DFT results

Crystal  Symmetry  Case  Functional  Remark  Result  expt.
InGaS2  -  ultrathin sheet, two layers, turned 180°, S over a hollow  DFT (LDA)  -  calculated smallest direct gap 1.493 eV  -
InTe  -  ultrathin sheet, two layers, parallel, Te over Te  PBE+D3  -  ionization energy 5.19 eV  -
Ta3Nb3Sb2  R32  1 + 1 superlattice  DFT (PBE)  -  energy of formation -0.19 eV/atom  -
AgTaO3  R-3c  -  DFT (r2SCAN)  -  lattice constant a 5.525 Å; lattice constant c 13.79 Å; density 9.205 g/cm³; mean distance to the nearest neighbour 2.081 Å; mean distance from Ta to its 6 nearest neighbours 1.993 Å  AgTaO3 (perovskite type): density 9.244 g/cm³ (X-ray cell volume)
PtClBr  -  sheet, two layers, parallel, Br over Cl  PW91  -  density of states within about 0.2 eV of the Fermi level 2.009 states/eV per atom  -
VMoN2  P-3m1  -  DFT (LDA)  doubtful: it includes the strain energy of another functional's geometry  energy of formation -1.17 eV/atom  -
In2GaSb3  P3m1  -  DFT (PBE)  -  lattice constant a 4.596 Å; lattice constant c 11.27 Å; density 5.353 g/cm³; mean distance to the nearest neighbour 2.782 Å; mean distance from Ga to its 4 nearest neighbours 2.756 Å  -
ScInN2  R-3m  -  HSEsol  -  calculated band gap 3.01 eV  -
Ag2AlInTe4  I-4  1 + 1 superlattice  HSE06@PBE  -  calculated band gap 1.39 eV  -
K2TeCl6  Fm-3m  -  DFT (LDA)  -  density 2.999 g/cm³; mean distance to the nearest neighbour 2.715 Å; lattice constant a 9.750 Å; mean distance from K to its 12 nearest neighbours 3.448 Å  a = 10.16 Å (K2PtCl6 type (J1_1)); K2TeCl6 (phase not stated): density 2.645 g/cm³
K2TaNbO6  Pmm2  2 + 2 superlattice  PET-MAD-S 1.6 (machine-learned potential)  -  volume 12.9 Å³/atom  -
HfCo2Si  P4/mmm  -  RPBE  -  density of states within about 0.4 eV of the Fermi level 0.674 states/eV per atom  -
SrCaScReO6  F-43m  1 + 1 superlattice  DFT (PBEsol)  doubtful  spin polarisation near the Fermi level 13.12 %; largest spin moment on one atom 0.398 μB  -
MoTe2  -  ultrathin sheet, two layers, parallel, Te over Te  DFT (LDA)  -  electron affinity 4.04 eV  -
In4P2SbAs  P-4m2  1 + 1 superlattice  DFT (PBEsol)  doubtful: it includes the strain energy of another functional's geometry  energy of formation -0.14 eV/atom  -
W2SiGe  Pmm2  -  MACE-MPA-0 (machine-learned potential)  -  volume 15.5 Å³/atom  -
MoS2  -  ultrathin sheet, two layers, parallel, S over S  DFT (LDA)  -  electron affinity 4.42 eV  -
BaZnNF  P4/nmm  -  GW (G₀W₀@PBE)  -  calculated band gap 2.33 eV  -
GeBi2SeTe3  -  ultrathin sheet  hybrid DFT (HSE06)  -  calculated band gap 0.48 eV  -
WSSe  -  ultrathin sheet, two layers, parallel, S over a hollow  r2SCAN+D3(BJ)+SOC  -  calculated band gap 0.83 eV  -
YAl2Si2  P-3m1  -  SCAN  -  density of states within about 0.4 eV of the Fermi level 0.281 states/eV per atom  -
NiRuGeSi  P1  2 + 2 superlattice  DFT (PBE)  -  density 8.275 g/cm³; mean distance to the nearest neighbour 2.405 Å; lattice constant a 4.695 Å; lattice constant b 4.708 Å; lattice constant c 4.731 Å; mean distance from Ru to its 13 nearest neighbours 2.706 Å  -
Na2GeO3  Cmc21  -  DFT (LDA)  -  energy of formation -2.07 eV/atom  -
YTaSiGe  Pmc21  1 + 1 superlattice  MACE-MPA-0 (machine-learned potential)  -  elastic Debye temperature 369.8 K  -
FeCoPdNi  Pmmm  -  DFT (PBE)  -  net moment 1.40 μB/atom  FeCoPdNi (alloy, Fm-3m): saturation moment per atom 1.453 μB (50 K, isothermal magnetization)
ZrNBr  -  ultrathin sheet, two layers, turned 180°, Br over Br  PBE+D3(BJ)  -  lattice constant a 3.626 Å; mean distance to the nearest neighbour 2.386 Å; height between the outermost atoms 16.77 Å; spacing of the two layers' centres 10.21 Å  -
GaP  -  -  DFT (PBE)  -  Vickers hardness (empirical estimate) 7.730 GPa; longitudinal speed of sound in a polycrystal 6.008 km/s; transverse speed of sound in a polycrystal 3.572 km/s; elastic Debye temperature 427.9 K  Knoop hardness 964 kgf/mm² (zincblende), longitudinal speed of sound 6.32 km/s (298 K), transverse speed of sound 3.75 km/s, Debye temperature 460 K (cubic)
Cd2TeSe  C2/m  -  PET-OMat-S (machine-learned potential)  -  volume 26.8 Å³/atom  -
ZrO2  Pca21  -  DFT (PBEsol)  -  density 6.070 g/cm³; mean distance to the nearest neighbour 2.068 Å; lattice constant a 5.258 Å; lattice constant b 5.054 Å; lattice constant c 5.074 Å; mean distance from Zr to its 7 nearest neighbours 2.156 Å  a = 5.26, b = 5.068, c = 5.077 Å (diffraction, on the paper's own axes); ZrO2 (α, P21/c): density 5.68 g/cm³
RuNiSi2  Pmn21  -  PET-OMat-S (machine-learned potential)  -  bulk modulus 190 GPa  -
BiSbSTe2  -  ultrathin sheet, two layers, turned 180°, Te over Te  r2SCAN+D4  doubtful  ionization energy 5.08 eV  -
PbGeSn2S2Se2  P4/mmm  3 + 3 superlattice  DFT (LDA)  -  volume 23.7 Å³/atom  -